Simulation summary

crystal  space group  system  theory  remark  result  experiment
Zn₃S₂Se  R3m  -  r2SCAN  -  lattice constant a 3.872 Å; lattice constant c 57.05 Å  -
Si₃C  P4̄m2  neutral vacancy on the silicon sublattice (next to 2 C), supercell of 32 atoms  PBE  -  largest shift of a host atom 0.508 Å  -
ordered Ge₀.₂Si₀.₈ (100)  C2/m  d_slab = 5.6 Å, hydrogen termination  HSE06@PBE  -  electron affinity 3.00 eV  -
NaH  Fm-3m  (110) surface, 6.8 Å film  LDA  -  ionization energy 4.17 eV  -
Ta2O5  Pmmn  -  HSE06@PBE  -  computed smallest direct gap 4.703 eV  Ta2O5 (Amm2): band gap = 4.0 eV (powder, diffuse reflectance)
YScAlN3  P3m1  neutral Al-on-Y antisite, 24-atom cell  PBE  -  mean outward shift of the defect site's first shell of neighbours -0.111 Å; largest shift of a host atom 0.471 Å  -
C15 Co₂Ta  -  niobium atom occupying a tantalum lattice site, 1 out of 8  PBE  doubtful  net spin moment of the cell 5.5 μB  -
Ti₂TaBa₃O₉  Cmmm  neutral vacancy on the titanium sublattice, supercell of 30 atoms  r2SCAN  -  density of states within about 0.4 eV of the Fermi level 0.358 states/eV per atom  -
ordered Ge₀.₂₅Si₀.₇₅ (001)  P2/m  d_slab = 13.5 Å, hydrogen termination  HSE06@PBE  -  electron affinity 3.45 eV  -
ordered W₀.₅Mo₀.₅O₃  Pm  2D form, 2 layers thick  LDA  doubtful  ionization energy 9.07 eV  -
scandium orthoaluminate  R3c  neutral hydrogen interstitial defect, 70-atom simulation cell, with respect to the elemental phases  PBEsol  -  formation energy 3.13 eV  -
ordered YTa₀.₅Nb₀.₅O₄  C222  -  PBE  doubtful: it includes the strain energy of another functional's geometry  formation energy -3.15 eV per atom  -
beta-Sn3N4  P63/m  neutral N vacancy (site 2 of 2), 28-atom cell, N-rich  PBE  -  formation energy 0.79 eV  -
MoSSe  P-6m2  Sb substituting for Se (site 2 of 2), 1 in 12  r2SCAN+D3(BJ)  -  substitution energy 2.17 eV  -
ordered Nb₀.₂₅Ta₀.₇₅O₂  P2/m  -  PBEsol  doubtful: it includes the strain energy of another functional's geometry  formation energy -2.75 eV per atom  -
Ga₂InN₃  Cmc2₁  -  TPSS  -  computed widest gap near the Fermi level 0.583 eV; computed gap between filled and empty levels 0.583 eV  -
In₂CTe (112̄0)  R3m  film thickness 3.9 Å  WC  -  ionization energy 4.96 eV  -
ordered Hf₀.₅Zr₀.₅O₂ (001)  P4̄2₁m  film thickness 12.9 Å  PET-OMat-S (machine-learned potential)  -  surface energy 1.60 J/m²  -
NbNaSeS  P6̄m2  -  LDA  -  elastic constant C33 138.2 GPa; elastic constant C44 44.33 GPa; Poisson's ratio (Hill average) 0.239; longitudinal speed of sound in a polycrystal 5.375 km/s; transverse speed of sound in a polycrystal 3.146 km/s; elastic Debye temperature 395.9 K  -
ordered Sn₀.₅Ge₀.₅BiSbTe₄  Cm  -  PBE+D3(BJ)  -  computed band gap 0.17 eV  -
Tl₃SiF₇  P4/mbm  -  PET-MAD-S 1.6 (machine-learned potential)  -  volume 16.4 Å³ per atom  -
IrRu₂TiO₈  P2/m  -  RPBE  doubtful: it includes the strain energy of another functional's geometry  formation energy -1.27 eV per atom  -
LTO lanthanum copper oxide  -  neutral vacancy on the lanthanum sublattice, supercell of 28 atoms  PBE  -  mean outward shift of the defect site's first shell of neighbours 0.272 Å; largest shift of a host atom 0.610 Å  -
VAlSe₂Te₂  Pm  -  vdW-DF-C09  -  density of states within about 0.2 eV of the Fermi level 0.515 states/eV per atom; spin polarisation near the Fermi level 35.47 %; largest spin moment on one atom 1.223 μB  -